According to PET-MAD-S 1.6 (machine-learned potential), Ag2 Ba2 Bi1 P1 (P6̄m2, no. 187) has a mean atomic volume of 29.8 Å³/atom.
As measured, Ba1 O3 Pb1 (Imma) has a volume of 15.44 Å³/atom (diffraction). According to DFT (PBEsol), Ba1 O3 Pb1 (Imma, no. 74) has a mean atomic volume of 15.7 Å³/atom.
At the DFT (PBEsol) level, PbCdTe2O6 (Pm) shows a mean atomic volume of 15.8 Å³/atom.
According to DFT (PBE), Ge1 O8 Si1 Zr2 (I4̄, no. 82) has a mean atomic volume of 10.4 Å³/atom.
At the MACE-MPA-0 (machine-learned potential) level, As3 Ge1 (Im3̄m, no. 229) shows a mean atomic volume of 20.2 Å³/atom.
According to DFT (PBE), HfTi4N5 (I4/m) has a mean atomic volume of 10.1 Å³/atom.
At the DFT (PBEsol) level, SnGeSi10 (Pm) shows a mean atomic volume of 21.3 Å³/atom.
At the DFT (PBEsol) level, Al1 Ga1 P1 Sb1 (P3m1, no. 156) shows a mean atomic volume of 24.5 Å³/atom.
According to SevenNet-l3i5 (machine-learned potential), Ba1 O6 Pb1 Zr2 (P4/mmm, no. 123) has a mean atomic volume of 15.2 Å³/atom.
Measurements on BN (F-43m) find a volume of 5.91 Å³/atom (diffraction). At the DFT (PBE) level, zinc blende BN shows a mean atomic volume of 5.9 Å³/atom.
According to PET-MAD-S 1.6 (machine-learned potential), O1 Se3 Zn4 (P4̄3m, no. 215) has a mean atomic volume of 19.5 Å³/atom.
At the DFT (PBEsol) level, In1 N2 Sc1 (P4/mmm, no. 123) shows a mean atomic volume of 11.9 Å³/atom.
According to DFT (PBE), Co2 Fe1 Zn1 (P4/mmm, no. 123) has a mean atomic volume of 11.7 Å³/atom.
At the PET-OMat-S (machine-learned potential) level, Ge1 Si1 Ta1 (C2, no. 5) shows a mean atomic volume of 15.6 Å³/atom.
At the DFT (PBE) level, InGaBAs3 (P3m1) shows a mean atomic volume of 22.2 Å³/atom.
According to DFT (PBEsol), Pb6S5Se (C2/m) has a mean atomic volume of 26.2 Å³/atom.
Measurements on Au2 Pb1 (Fd-3m) find a volume of 20.75 Å³/atom (diffraction). At the r2SCAN+SOC level, Au2 Pb1 (I4₁/amd, no. 141) shows a mean atomic volume of 21.5 Å³/atom.
At the MACE-MPA-0 (machine-learned potential) level, Ge1 O7 Si1 Y2 (Cm, no. 8) shows a mean atomic volume of 14.0 Å³/atom.
According to MACE-MPA-0 (machine-learned potential), Ge3 Pt2 Si1 Zr2 (Pmm2, no. 25) has a mean atomic volume of 17.4 Å³/atom.
At the PET-OMat-S (machine-learned potential) level, Ag3 Al1 (Pmmn, no. 59) shows a mean atomic volume of 17.1 Å³/atom.
As measured, MoO2 (P42/mnm) has a volume of 11.02 Å³/atom (diffraction). According to SevenNet-l3i5 (machine-learned potential), rutile MoO2 (P42/mnm) has a mean atomic volume of 12.2 Å³/atom.
In experiments on SiO2 (C2221), the volume is 15.08 Å³/atom (diffraction). At the PET-OMat-S (machine-learned potential) level, orthorhombic tridymite (SiO₂) (C222₁, no. 20) shows a mean atomic volume of 15.6 Å³/atom.
Experiment gives PbTe (Fm-3m) a volume of 33.73 Å³/atom (diffraction). According to WC, rock salt PbTe (Fm3̄m, no. 225) has a mean atomic volume of 33.9 Å³/atom.
At the PET-OMAD-S (machine-learned potential) level, Ga1 N2 Sc1 (P4/mmm, no. 123) shows a mean atomic volume of 10.4 Å³/atom.